First-principles data

crystal & space group & case & theory & remark & highest zone-center phonon frequency [cm⁻¹] & observed \\
\hline
silver copper bromide Ag$_{3}$CuBr$_{4}$ & R$\bar{3}$m & - & PET-OMAD-S (machine-learned potential) & without LO-TO splitting & 144 & - \\
Ge$_{2}$V$_{2}$Te$_{5}$ & P$\bar{3}$m1 & - & PET-OMat-S (machine-learned potential) & without LO-TO splitting & 197 & - \\
ScSbSe$_{2}$Te & - & sheet & DFT (PBE) & without LO-TO splitting & 252 & - \\
intermetallic NiAgAl$_{2}$ & R$\bar{3}$m & - & MACE-MPA-0 (machine-learned potential) & without LO-TO splitting & 269 & - \\
aluminum nitride & - & - & MACE-MPA-0 (machine-learned potential) & without LO-TO splitting & 722 & AlN (F-43m): highest zone-centre phonon = 646 cm⁻¹ (film, infrared spectroscopic ellipsometry) \\
intermetallic LaCu$_{2}$ & P6/mmm & - & DFT-LDA & without LO-TO splitting & 199 & - \\
Se & P3121 & +2% biaxial strain in the (0001) plane & PBE+D3(BJ) & without LO-TO splitting & 207 & unstrained Se (P3221): highest zone-centre phonon = 237 cm⁻¹ (Raman-active A1 mode) \\
Sn$_{2}$SeTe & R$\bar{3}$m & 6 GPa & DFT (PBE) & without LO-TO splitting & 141 & - \\
intermetallic Pb$_{3}$Sn$_{5}$ & C222 & - & SevenNet-l3i5 (machine-learned potential) & without LO-TO splitting & 105 & - \\
YLaAl2O6 & P-3m1 & - & r2SCAN meta-GGA & without LO-TO splitting & 900 & - \\
PbBi2SnO6 & P4/mmm & - & PET-OMat-S (machine-learned potential) & without LO-TO splitting & 557 & - \\
chlorargyrite (silver(I) chloride) & - & - & r2SCAN+D4 & without LO-TO splitting & 122 & highest zone-centre phonon = 119 cm⁻¹ (25 K, far-infrared reflection) \\
CaPt2P2 & I4/mmm & - & PET-OMat-S (machine-learned potential) & without LO-TO splitting & 326 & - \\
Co2PtSi6 & P-3m1 & - & PET-OMat-S (machine-learned potential) & without LO-TO splitting & 380 & - \\
GeTiO4 & Cmmm & - & DFT (PBEsol) & without LO-TO splitting & 799 & - \\
lithium tantalum niobium oxide Li$_{2}$TaNbO$_{6}$ & C2 & - & MACE-MPA-0 (machine-learned potential) & without LO-TO splitting & 725 & - \\